DFT results

r2SCAN gives Heusler MnCo2Ge (uniaxial [111] strain of +1.6%) a DOS within ~0.2 eV of E_F of 0.328 states/eV per atom, an average v_F of 5.315 10⁵ m/s, a spin polarisation in the vicinity of the Fermi level of 75.47 %, a maximum local spin moment of 3.260 μ_B, a strain energy of 3.063 meV/atom and a uniaxial stress (+ tensile, − compressive) of 5.196 GPa. Experiment gives unstrained MnCo2Ge (Fm-3m) an ordered moment of 3.25 μB (for Mn, XMCD).
HISS gives Cu2Si (Fm-3m) a DOS within ~0.2 eV of E_F of 0.292 states/eV per atom and an average v_F of 13.49 10⁵ m/s.
r2SCAN predicts that Sr2YS3 (P-3m1) has a DOS within ~0.2 eV of E_F of 0.241 states/eV per atom, a direction-averaged Drude plasma frequency of 3.213 eV, a free-carrier plasma energy in the ab plane of 3.789 eV, a c-axis Drude plasma frequency of 1.505 eV, a ρ_0λ averaged over transport directions of 31.02 10⁻¹⁶ Ω m² and a ρ_0λ within the basal plane of 22.38 10⁻¹⁶ Ω m².
MS-B86bl gives BaSr (P6_3/mmc) a DOS within ~0.2 eV of E_F of 1.425 states/eV per atom.